Compound  Symmetry  Case  Functional  Result  measured
tetragonal NiAgRh$_2$ intermetallic  I4/mmm  on the lattice of NiAgCu2  GGA-PBEsol  orientationally averaged ρλ figure of merit 5.120 10⁻¹⁶ Ω m²; in-plane ρλ product 4.799 10⁻¹⁶ Ω m²; ρλ along the c-axis 5.912 10⁻¹⁶ Ω m²  -
fergusonite yttrium niobate  C2/c  -  LDA  calculated min. direct gap 3.686 eV  band gap = 4.1 eV (powder, absorption edge and luminescence excitation)
B2 ScAl  -  -  r²SCAN  λ 0.181; 300 K electron mean free path 13.57 nm  -
δ-HAlO$_2$  Pmn2$_1$  +1.5% biaxial strain in the (001) plane  HSE06  calculated min. direct gap 7.649 eV  -